DFT results

According to HSE06@PBE, a (100)-oriented surface of alpha-cristobalite-like carbon dioxide (d_slab = 6.0 Å) has a computed smallest direct gap of 7.049 eV.

According to HSE06@PBE, a (11-20) film of GaAlN2 (about 8 Å thick) has a computed smallest direct gap of 3.427 eV.

According to PBE+U+D3(BJ), a (111)-oriented surface of Cu2O (red copper oxide) [Pn-3m] (d_slab = 7.3 Å) has a computed smallest direct gap of 0.946 eV. Experimentally, bulk Cu2O (Pn-3m) has a band gap of 2.17 eV (0 K, direct).

According to HSE06+D3(BJ), delafossite CuInO2 [R-3m] has a computed smallest direct gap of 2.408 eV.

According to rSCAN, a (11-20)-oriented surface of wurtzite beryllium selenide (d_slab = 11.0 Å) has a computed smallest direct gap of 3.582 eV. In the lab, bulk BeSe (zincblende, F-43m) shows a smallest direct gap of 5.5 eV (direct gap at zone centre).

At the HSE06@PBE level, a (10-10)-oriented surface of wurtzite aluminium antimonide [P6_3mc] (d_slab = 7.5 Å) shows a computed smallest direct gap of 1.698 eV. Measurements on bulk AlSb (F-43m) find a smallest direct gap of 2.3 eV.

According to HSE06 hybrid DFT, the (0001) surface of Rh2O3 [R-3c] (7.0 Å film) (remark: doubtful: the step to a band edge, which was taken from another method's bands, may not hold here) has a computed smallest direct gap of 1.847 eV. In experiments on bulk Rh2O3 (III, Pbca), the band gap is 1.2 eV.

At the r²SCAN+D3(BJ) level, a (001)-oriented surface of B1 cadmium monoxide (d_slab = 9.4 Å) shows a computed smallest direct gap of 1.611 eV. Experimentally, bulk CdO (rock salt, Fm-3m) has a smallest direct gap of 2.3 eV.